Computed values

Task: estimate the r2SCAN meta-GGA result for the (021) surface of LaV47N24 [Cm].
Answer: E_surf 2.5 J/m²

Task: estimate the r2SCAN+rVV10 result for the (111) SnPOF7 surface [#61].
Answer: E_surf 0.1 J/m²

Task: estimate the HSE06 hybrid DFT result for Y2GeP [#63].
Answer: calculated electronic band gap 0.0 eV

Q: What does the study of doping limits (r2SCAN+rVV10, against HSE06's band edges) give for cesium indium sulfide (CsIn5S8) [#12]?
A: The n-type Fermi-level pinning position below the conduction band edge is 0.02 eV.

Q: What does r2SCAN meta-GGA give for vanadium boride (VB) [#62]?
A: The elongation of the Wulff shape is 1.04, the Wulff shape flatness is 1.02, the surface area fraction of the dominant form on the equilibrium crystal shape is 26 %, the Wulff-averaged surface energy is 3.768 J/m², the formation energy of a 5 nm nanoparticle is -0.641 eV per atom and the equilibrium morphology sphericity is 0.95.

Task: estimate the r2SCAN meta-GGA result for the (100) surface of Zr2Cu2In intermetallic [#136].
Answer: work function φ 3.6 eV

Q: What does r2SCAN+U give for CaFe2O9As2 [#62]?
A: The atomic volume is 13 Å³/atom.

Task: estimate the r2SCAN meta-GGA result for LuAuAl [P-62m].
Answer: net magnetic moment μ 0.0 μB/atom

Q: What does r2SCAN+rVV10 give for magnesium molybdenum oxide (Mg4Mo2O9) [#15]?
A: The bulk modulus is 162 GPa.

Q: What does r2SCAN meta-GGA give for hcp Y [P63/mmc]?
A: The crystal density is 4.38 g/cc, the cohesion energy is 4.12 eV per atom and the electronic density of states at the Fermi level N(EF) is 0.857 per eV per atom.
Experimentally, Y (P63/mmc) has a density of 4.475 g/cm³ (hcp, 293 K) and a cohesive energy of 424.7 kJ/mol (enthalpy of sublimation).

Q: What does a search for surface states (r2SCAN+rVV10) give for ordered MgTe0.75S0.25 [#215]?
A: The surface band gap (semilocal DFT) is 2.39 eV.

Task: estimate the r2SCANh result for Al16Ag15NaSe8S24 [#1].
Answer: bandgap calculated with spin–orbit coupling (SOC) 2.98 eV, crystal density 4.08 g/cc and E_hull (compound itself excluded from the hull) 6 meV per atom

Q: What does r2SCAN+rVV10 give for the (100) surface of gadolinium aluminum oxide (Gd3AlO) [#221]?
A: The E_surf is 1.2 J/m².

Task: estimate the r2SCAN+rVV10 result for cesium palladium sulfide (Cs2PdS8) [#142].
Answer: atomic volume 28 Å³/atom

Q: What does r2SCAN meta-GGA give for LuMnSn2 intermetallic [#11]?
A: The bulk modulus is 60 GPa.

Q: What does HSE06 hybrid DFT give for MgKBO3 [#198]?
A: The E_form is -2.5 eV per atom.

Task: estimate the r2SCAN meta-GGA result for the (100) surface of magnesium beryllium tin phosphide (MgBeSn2P4) [#82] (remark: on (100), next to Be and Sn).
Answer: r2SCAN activation energy for dissociation of adsorbed H2 0.26 eV, H2 dissociation barrier starting from the gas-phase molecule at the r2SCAN level 0.159 eV and energy of the H2 dissociation transition state with the r2SCAN functional 0.16 eV

Task: estimate the r2SCAN+rVV10 result for the (101) surface of niobium sulfide (Nb14S5) [#62].
Answer: E_surf 2.0 J/m²

Q: What does r2SCAN meta-GGA give for Ge2N3H [Cmc21]?
A: The E_form is -0.2 eV per atom.

Task: estimate the HSE06 hybrid DFT result for MgAu2S4O16 [#43].
Answer: net magnetic moment μ 0.0 μB/atom

Q: What does r2SCAN+rVV10 give for In7AlSb8 [F-43m]?
A: The elongation of the Wulff shape is 1, the Wulff shape flatness is 1, the surface area fraction of the dominant form on the equilibrium crystal shape is 84 %, the Wulff-averaged surface energy is 0.59 J/m², the formation energy of a 5 nm nanoparticle is -0.041 eV per atom and the equilibrium morphology sphericity is 0.935.

Q: What does r2SCAN meta-GGA give for an isolated Sc impurity in titanium silicide (Ti5Si4) [#92]?
A: The solution energy of Sc relative to its pure element is -1.10 eV, the Sc dissolution enthalpy under solute-saturated conditions is 0.14 eV and the ΔV per Sc atom is 5.7 Å3.

Task: estimate the r2SCAN+rVV10 result for Bi2CeO4Se [#123].
Answer: atomic volume 16 Å³/atom

Q: What does r2SCAN meta-GGA give for Sc3InS6 [C2/c]?
A: The calculated electronic band gap is 1.6 eV.

Task: estimate the r2SCAN meta-GGA result for Y2TeS [R3m].
Answer: elongation of the Wulff shape 1.01, Wulff shape flatness 1, surface area fraction of the dominant form on the equilibrium crystal shape 56 %, Wulff-averaged surface energy 0.823 J/m², formation energy of a 5 nm nanoparticle -1.763 eV per atom and equilibrium morphology sphericity 0.92

Task: estimate the r2SCAN meta-GGA result for L12 Pd3La.
Answer: atomic volume 19 Å³/atom
As measured, it has a volume of 18.89 Å³/atom (diffraction).

Q: What does the study of adsorption in HSE06+D4 (starting from r2SCAN's structures) give for the (221) surface of Sc3Pt5 intermetallic [#65]?
A: The energy of adsorption of CO from the D4-corrected HSE06 hybrid functional is -2.12 eV.

Task: estimate the r2SCAN+rVV10 result for Ag8In7WTe8Se8 [C2].
Answer: elastic shear modulus 12 GPa and elastic modulus (E) 33 GPa

Task: estimate the r2SCAN+rVV10 result for CrS2 [P-3m1].
Answer: E_form -0.8 eV per atom

Task: estimate the r2SCAN meta-GGA result for ordered HoTe0.25Se0.75 [#194] (remark: 4f moments left out).
Answer: net magnetic moment μ 0.0 μB/atom

Task: estimate the r2SCAN meta-GGA result for lanthanum yttrium arsenide (La2YAs2) [#166].
Answer: net magnetic moment μ 0.0 μB/atom

Q: What does r2SCAN+rVV10 give for Ge3Sb4O12 [#220]?
A: The net magnetic moment μ is 0.0 μB/atom.